Calculated properties

The F_i⁰ defect in ScPbIO6 (P312, #149) (calculated in a cell of 27 atoms) was studied in DFT-HSE06, where its computed largest energy gap near the Fermi level equals 3.692 eV and its computed energy gap between occupied and unoccupied states equals 0.000 eV. KCaCl3 (Cmcm, #63) was studied in DFT-r2SCAN, where its computed largest energy gap near the Fermi level equals 5.933 eV and its computed energy gap between occupied and unoccupied states equals 5.933 eV. Within r2SCANh, S substituting for P (site 2 of 4) in Ga3Al4P4As3 (R3m) (1 in 12) is found to have a computed largest energy gap near the Fermi level of 1.420 eV and a computed energy gap between occupied and unoccupied states of 0.000 eV. The Bi_Mg defect (next to 2 S and 2 Te) in Mg3Zn3S2Te4 (P1, #1) (site fraction 1/9) was studied in DFT-HSE06, where its computed largest energy gap near the Fermi level equals 1.083 eV, its computed energy gap between occupied and unoccupied states equals 0.888 eV, its total spin moment ms of the cell equals 1 μ_B and its largest atomic spin magnetic moment equals 0.311 μ_B. The P_Cu defect in CuSiO3 (Pmma, #51) (site fraction 1/6) was studied in HSE06+D3(BJ) (remark: not the ground state; doubtful), where its computed largest energy gap near the Fermi level equals 1.661 eV. In experiments on undoped CuSiO3 (dehydrated dioptase, R-3), the band gap is 3.52 eV (powder, 300 K, UV-VIS reflectance). The In_Al⁰ defect (next to 4 As) in In5Al2As6Sb (Cm, #8) (calculated in a cell of 28 atoms) was studied in PBE0, where its computed largest energy gap near the Fermi level equals 1.170 eV and its computed energy gap between occupied and unoccupied states equals 1.170 eV. Within DD-RSH-CAM, α-V2O5 (Pmmn, #59) is found to have a computed largest energy gap near the Fermi level of 4.729 eV and a computed energy gap between occupied and unoccupied states of 4.729 eV. Measurements on it find a band gap of 2.2 eV. Within HISS, the Sc_Sr defect in Sr2ZnWO6 (I4/m, #87) (site fraction 1/6) (remark: doubtful: the cell's symmetry or starting geometry may have kept it from a lower structure) is found to have a computed largest energy gap near the Fermi level of 4.125 eV. The Zn_Ga defect in GaAl4As2Sb3 (R3m, #160) (x_Zn = 14.3%) was studied in DFT-HSE06, where its computed largest energy gap near the Fermi level equals 0.802 eV and its computed energy gap between occupied and unoccupied states equals 0.000 eV. Within EV93, the Sb_Zr⁰ defect (site 1 of 2) in Zr3Pt4Sb4 (I-42m, #121) (calculated in a cell of 33 atoms) is found to have a computed largest energy gap near the Fermi level of 0.510 eV and a computed energy gap between occupied and unoccupied states of 0.000 eV. Within DFT (LDA), CaSnN2 (I-42d) is found to have a computed largest energy gap near the Fermi level of 1.245 eV and a computed energy gap between occupied and unoccupied states of 1.245 eV. Measurements on CaSnN2 (R-3m) find a band gap of 2.3 eV (UV-vis diffuse reflectance). The S_Cl defect in Fr2ScAgCl6 (I4/mmm, #139) (site fraction 1/18) was studied in DFT-r2SCAN, where its computed largest energy gap near the Fermi level equals 3.019 eV and its computed energy gap between occupied and unoccupied states equals 0.000 eV.